Computed values

optB86b-vdW run on PtMoHf₂ (space group #225), Ag-for-Pt substitution (Ag_Pt), 1 of 8 replaced finished: electronic density of states near the Fermi level (within about 0.4 eV) = 0.469 states/eV per atom
r²SCAN+D3(BJ) run on W₃TaSe₈ (space group #25), neutral vacancy on the Se sublattice (V_Se) (site 3 of 4), 24-atom supercell finished: electronic density of states near the Fermi level (within about 0.4 eV) = 0.167 states/eV per atom
TM run on Al₂CuPt (space group #225), neutral Pt antisite on the Al site (Pt_Al), 32-atom supercell finished: electronic density of states near the Fermi level (within about 0.4 eV) = 0.265 states/eV per atom
r²SCAN+D3(BJ) run on CuAu₁₄Ge (space group #38), neutral vacancy on the Au sublattice (V_Au) (site 3 of 7), 32-atom supercell finished: electronic density of states near the Fermi level (within about 0.4 eV) = 0.292 states/eV per atom
HSE06 run on Al₃PtHf₃Ge₂ (space group #157), neutral vacancy on the Hf sublattice (V_Hf), 27-atom supercell finished: electronic density of states near the Fermi level (within about 0.4 eV) = 0.413 states/eV per atom
HISS run on δ-Al₃Pd₂ finished: electronic density of states near the Fermi level (within about 0.4 eV) = 0.188 states/eV per atom
HSE06 run on Pd₂MnHf₃ (space group #99) finished: electronic density of states near the Fermi level (within about 0.4 eV) = 0.503 states/eV per atom, spin polarization near E_F = -9.47 %, maximum spin magnetic moment on a single atom = 4.141 μB
PBEsol run on In₄Mg₉ (space group #87), Ca-for-Mg substitution (Ca_Mg) (site 3 of 3), 1 of 27 replaced finished: electronic density of states near the Fermi level (within about 0.4 eV) = 0.403 states/eV per atom
r²SCAN run on IrYSi (space group #62), Hf-for-Y substitution (Hf_Y), 6.25% Hf substitution finished: electronic density of states near the Fermi level (within about 0.4 eV) = 0.368 states/eV per atom
HSE06 run on Sr3CaAl8 (space group P3m1), neutral Al vacancy (site 1 of 4), 36-atom cell finished: electronic density of states near the Fermi level (within about 0.4 eV) = 0.406 states/eV per atom
HISS run on CV₂ (space group #164), Re-for-vanadium substitution (Re_V), 1 of 18 replaced finished: electronic density of states near the Fermi level (within about 0.4 eV) = 0.336 states/eV per atom
r²SCAN run on CuAl2-type Sn₂Fe (remark: not the ground state) finished: electronic density of states near the Fermi level (within about 0.4 eV) = 0.514 states/eV per atom, spin polarization near E_F = -19.62 %, maximum spin magnetic moment on a single atom = 2.471 μB; vs observed: ordered moment 1.7 μB (for Fe, 5 K, magnetic structure in MAGNDATA)
OFR2 run on Sn₃GaPt₁₂ (space group #123), neutral Sn antisite on the Pt site (Sn_Pt) (site 2 of 5), 32-atom supercell finished: electronic density of states near the Fermi level (within about 0.4 eV) = 0.489 states/eV per atom
LAK run on WHfC (space group #157) finished: electronic density of states near the Fermi level (within about 0.4 eV) = 0.416 states/eV per atom
mBEEF run on Fe₂O₃ (space group #167) (remark: doubtful: the cells may be in different spin or electronic states, so their differences needn't come from the stated change) finished: electronic density of states near the Fermi level (within about 0.4 eV) = 0.896 states/eV per atom
PBEsol run on SnSb₃ (space group #25) finished: electronic density of states near the Fermi level (within about 0.4 eV) = 0.480 states/eV per atom
PBEsol run on LiRuO3 (space group C2/m) finished: electronic density of states near the Fermi level (within about 0.4 eV) = 0.454 states/eV per atom
r²SCAN run on In₅PtY₃ (space group #157), Hg-for-In substitution (Hg_In) (9-fold site), 1 of 15 replaced finished: electronic density of states near the Fermi level (within about 0.4 eV) = 0.298 states/eV per atom
SOGGA run on Al₄Ru₅Ti (space group #123) finished: electronic density of states near the Fermi level (within about 0.4 eV) = 0.688 states/eV per atom
mBEEF run on Pt₉RuMg₂ (space group #123) finished: electronic density of states near the Fermi level (within about 0.4 eV) = 0.901 states/eV per atom
SOGGA run on ordered NbPd₂In₀.₅Ga₀.₅ (space group #47), Zn-for-Pd substitution (Zn_Pd), 1 of 16 replaced finished: electronic density of states near the Fermi level (within about 0.4 eV) = 0.656 states/eV per atom
N12 run on SnNi₄Sr₂Sb₃ (space group #115), neutral Ni antisite on the Sb site (Ni_Sb) (4-fold site), 30-atom supercell finished: electronic density of states near the Fermi level (within about 0.4 eV) = 0.679 states/eV per atom
PBEsol run on Rh5Sn3 (space group Cmmm), Ru substituting for Rh (next to 6 Rh and 6 Sn), 1 in 20 finished: electronic density of states near the Fermi level (within about 0.4 eV) = 0.583 states/eV per atom
PBEsol run on NbTi₃Zr₂N₆ (space group #6) finished: electronic density of states near the Fermi level (within about 0.4 eV) = 0.388 states/eV per atom